DFT results

Ni₄CaSi₂ in I4/mcm was studied in DFT-r2SCAN, where its atomic volume equals 13.3 A^3/atom.
Within r²SCAN+U, BeMnF4 in I-42m is found to have a max. atomic moment of 4.33 Bohr magnetons, a saturation magnetic polarisation Js of 0.00 T and an energy gain of the FM state over the most stable alternative spin configuration of -10 meV per magnetic atom.
YOsGa2 in P63/mmc was studied in DFT-r2SCAN, where its enthalpy of formation equals -0.41 eV atom⁻¹.
AlSi2O5(OH) in P-1 was studied in r²SCAN+D4, where its crystal density equals 2.86 g cm⁻³ and its formation energy with respect to competing phases equals 4 meV/atom. When it is measured, the density is 2.84 g/cm³ (pyrophyllite).
Within DFT-HSE06, Na2W4O13 in P-1 is found to have a calculated direct gap Eg^dir of 3.85 eV.
Bi₂Ba₄Te in I4/mmm was studied in DFT-HSE06, where its calculated direct gap Eg^dir equals 0.34 eV.
Within r²SCAN+rVV10, demicheleite-(Br) (bismuth thiobromide) in Pnma is found to have an atomic volume of 27.3 A^3/atom. As measured, it has a volume of 26.00 Å³/atom (diffraction).
Within DFT-r2SCAN, Mn₆NdCa₂Si₆ in I4/mmm is found to have an enthalpy of formation of -0.54 eV atom⁻¹.
Within DFT-HSE06, LuAgLi₂Cl₆ in C2/m is found to have a calculated band gap of 4.98 eV.
Within r²SCAN+rVV10, Fe₃TiCaP₃ in P4/nmm is found to have a magnetic moment of 0.66 μB per atom.
MnCo₂S₄ in Fd-3m was studied in DFT-PBE, where its atomic volume equals 15.7 A^3/atom.
NaMnPO₄·3H₂O in P3 was studied in DFT-r2SCAN, where its atomic volume equals 8.5 A^3/atom.
AlU3O6(OH)6 in R-3 was studied in r²SCAN+U, where its max. atomic moment equals 0.87 Bohr magnetons, its saturation magnetic polarisation Js equals 0.00 T and its energy gain of the FM state over the most stable alternative spin configuration equals -8 meV per magnetic atom.
Within DFT-r2SCAN, Ni₂VTiSb₂ in I-42d is found to have an enthalpy of formation of -0.42 eV atom⁻¹.
Bi₃EuCaLi₅ in I4mm was studied in r²SCAN+rVV10, where its K0 equals 34 GPa.
Within DFT-PBE, AuKTe in P6₃/mmc is found to have an enthalpy of formation of -0.68 eV atom⁻¹.
TlBi2O4I in P4/mmm was studied in DFT-HSE06, where its calculated band gap equals 2.18 eV.
Ce2Ni2Al in P4/mbm was studied in DFT-r2SCAN, where its magnetic moment equals 0.00 μB per atom.
Within DFT-r2SCAN, CoFeO₄H₂ in P-1 is found to have a shear modulus G of 116 GPa and an elastic modulus of 287 GPa.
Ni₂Co₂CeSi in Amm2 was studied in DFT-r2SCAN, where its atomic volume equals 13.9 A^3/atom.
lithium boronitride (Li₃BN₂) in C2/m was studied in r²SCAN, on the structure from r²SCAN+rVV10, of the electrons alone, where its n (r²SCAN) equals 1.906 and its r²SCAN-calculated refractive index anisotropy Δn equals 0.304.
Within DFT-r2SCAN, IrB₃S₃ in R-3 is found to have a magnetic moment of 0.00 μB per atom.
KSbF₄ in P4/nmm was studied in r²SCAN+rVV10, where its atomic volume equals 17.6 A^3/atom. As measured, KSbF4 (Pmmn) has a volume of 17.79 Å³/atom (diffraction).
BeBaAsH in P4/nmm was studied in DFT-HSE06, where its calculated direct gap Eg^dir equals 1.54 eV.